[r2SCAN] SrAlSiH (space group P3m1): volumetric mass density = 3.118 g/cm³, average nearest-neighbor distance ⟨d_NN⟩ = 2.111 Å, a-axis lattice constant = 4.215 Å, c-axis lattice parameter = 4.973 Å, Si-site bond length averaged over the 3 nearest neighbours = 2.478 Å [expt.: a = 4.214, c = 4.952 Å (powder)]
[r2SCAN] HfTiSi₂ (space group #65): volumetric mass density = 7.353 g/cm³, average nearest-neighbor distance ⟨d_NN⟩ = 2.635 Å, a-axis lattice constant = 3.750 Å
[PBEsol] PdTiGe₂ (space group #25): volumetric mass density = 8.011 g/cm³, average nearest-neighbor distance ⟨d_NN⟩ = 2.632 Å, a-axis lattice constant = 3.138 Å, unit-cell edge length b = 3.664 Å, c-axis lattice parameter = 5.401 Å, Ti-site bond length averaged over the 10 nearest neighbours = 2.759 Å
[PBE+D3(BJ)] NbWS2Se2 (space group P-6m2): volumetric mass density = 7.216 g/cm³, average nearest-neighbor distance ⟨d_NN⟩ = 2.499 Å, a-axis lattice constant = 3.288 Å, c-axis lattice parameter = 12.26 Å, Nb-site bond length averaged over the 6 nearest neighbours = 2.462 Å